Computed values

VCd3 in Pm-3m, -1.5% uniaxial strain along [110] by SCAN (remark: not the ground state) → magnetic moment 0.77 μB per atom
Mn2FeCoC4 in I-4, -3.6% uniaxial strain along [001], other dimensions held by PBEsol → magnetic moment 0.13 μB per atom
rock-salt NpS, +1.6% (001) biaxial strain by LDA → magnetic moment 1.87 μB per atom
L12 Fe3Pt in Pm-3m, +4.5% uniaxial strain along [110] by PBEsol → magnetic moment 2.14 μB per atom [experimental value: unstrained Fe3Pt (Cu3Au (L1_2) type, ordered, Pm-3m): saturation moment per atom 2.2 μB (extrapolated to 0 K, magnetization)]
trigonal TiVS₄ in P3̄m1 by rVV10 → magnetic moment 0.16 μB per atom
orthorhombic Ag₄Co in Ibam, +0.75% uniaxial strain parallel to [100] by HSE06 → magnetic moment 0.42 μB per atom
cubic perovskite SrFeO₃ in Pm3̄m, +1% (001) biaxial strain by HSE06 → magnetic moment 0.80 μB per atom [experimental value: unstrained SrFeO3 (Pm-3m): saturation moment per atom 0.7 μB (in a saturating field, 4 K, pulsed-field magnetization along [111])]
monoclinic TaNbVWTe₈ in Cm, under biaxial strain of +4.5% in the (100) plane, other dimensions fixed by rVV10 → magnetic moment 0.15 μB per atom
orthorhombic TaZr₃Co₄ in Pmmm by SCAN → magnetic moment 0.61 μB per atom
cubic MnCo₁₅ in Pm3̄m by vdW-DF2 → magnetic moment 1.81 μB per atom
MoCo3 in I4/mmm by LDA → magnetic moment 0.34 μB per atom
tetragonal IrSi₄O₁₀ in P4/ncc, lattice fixed to that of CoSi₄O₁₀ by r2SCAN+D3(BJ) → magnetic moment 0.20 μB per atom
tetragonal Ti₈Fe₆IrRh in I4/mmm by OFR2 → magnetic moment 0.10 μB per atom
rhombohedral Hf₂VS₆ in R3̄ by rMGGAC → magnetic moment 0.11 μB per atom
cubic CaFe₃O₄ in Pm3̄m, magnetic ordering: UUD by PBEsol+SOC → magnetic moment 0.50 μB per atom
rhombohedral Y₂ScNi₉ in R3̄m, 3 GPa by BEEF-vdW (remark: doubtful: the run may have ended in a false, metastable or unconverged electronic or spin state) → magnetic moment 0.00 μB per atom